Simulation summary

[PBEsol] AgI [F-43m]: bulk modulus B = 34 GPa [experimental value: bulk modulus 24.3 GPa (zincblende)]
[PET-MAD-S 1.6 (machine-learned potential)] C3Nb2Ta [P-3m1]: bulk modulus B = 238 GPa
[PBEsol] HfMoSi4 [P4/mmm]: bulk modulus B = 176 GPa
[PET-MAD-S 1.6 (machine-learned potential)] VWCN [R3m]: bulk modulus B = 274 GPa
[PBEsol] O3-NaO2Rh, +1% isotropic strain within the (0001) plane: bulk modulus B = 123 GPa
[PET-OMAD-S (machine-learned potential)] BaCaS2 [P4/mmm]: bulk modulus B = 51 GPa
[PET-OMAD-S (machine-learned potential)] M'-YTaO4 [P2/c]: bulk modulus B = 148 GPa
[PBEsol] AlBP2 [P3m1]: bulk modulus B = 108 GPa
[PBEsol] O2Os [P42/mnm], at 5 GPa: bulk modulus B = 338 GPa
[GFN1-xTB (tight binding)] Ga2PAs [R-3m]: bulk modulus B = 74 GPa
[PET-OMat-S (machine-learned potential)] AuAgIn [F-43m]: bulk modulus B = 62 GPa
[PBEsol] AsSb3Sn4 [Pm-3m]: bulk modulus B = 62 GPa
[PBEsol] zinc-blende SeZn [F-43m]: bulk modulus B = 66 GPa [experimental value: bulk modulus 64.57 GPa]
[PBEsol] Heusler AlCu2Sc, lattice parameters set to ScCu2Ga values: bulk modulus B = 126 GPa
[PET-OMAD-S (machine-learned potential)] Sc4BiSb3 [Pm-3m]: bulk modulus B = 67 GPa
[PBEsol] CHfNNb [P3m1]: bulk modulus B = 291 GPa
[PET-OMat-S (machine-learned potential)] MoNNb [P3m1]: bulk modulus B = 224 GPa
[PBEsol] cubic TeZn, -1% isotropic strain within the (001) plane: bulk modulus B = 54 GPa [experimental value: unstrained TeZn (F-43m): bulk modulus 50.9 GPa]
[PET-OMat-S (machine-learned potential)] Al3NP2 [P3m1]: bulk modulus B = 95 GPa
[PBEsol] As2Pt [Pa-3]: bulk modulus B = 157 GPa [experimental value: bulk modulus 224 GPa (cubic pyrite, powder, synchrotron X-ray diffraction in diamond anvil cell)]
[r²SCAN] AlCuNi [P3m1]: bulk modulus B = 152 GPa
[PET-OMAD-S (machine-learned potential)] bcc W: bulk modulus B = 295 GPa [experimental value: bulk modulus 299 GPa (single crystal, from elastic constants)]
[CHGNet 0.3.0 (machine-learned potential)] LuAu2 [I4/mmm]: bulk modulus B = 102 GPa
[PET-OMAD-S (machine-learned potential)] MgCu2 [Fd-3m]: bulk modulus B = 95 GPa [experimental value: bulk modulus 87.99 GPa (298 K, adiabatic)]
[PBEsol] AgAl3 [Pm-3m]: bulk modulus B = 91 GPa
[PBEsol] B2 AgY: bulk modulus B = 76 GPa [experimental value: bulk modulus 70.1 GPa (single crystal, from measured single-crystal elastic constants)]
[PET-OMat-S (machine-learned potential)] AlCoCuTi [P4mm]: bulk modulus B = 137 GPa
[PBEsol] AlH3 [R-3c], at 1.5 GPa: bulk modulus B = 45 GPa [experimental value: AlH3 (R-3c) at ambient pressure: bulk modulus 47.9 GPa (298 K, DAC XRD compression)]
[MACE-MPA-0 (machine-learned potential)] B2HfZr [P4/mmm]: bulk modulus B = 157 GPa
[PBEsol] ThCr2Si2-type BaP2Zn2: bulk modulus B = 62 GPa
[PET-MAD-S 1.6 (machine-learned potential)] GaN3ScY [P3m1]: bulk modulus B = 187 GPa
[PBEsol] hexagonal Li3P, +1% isotropic strain within the (11-20) plane: bulk modulus B = 38 GPa [experimental value: Li3P (hexagonal Na3As-type, P63/mmc): bulk modulus 30 GPa (powder, 300 K, XRD pressure-volume data)]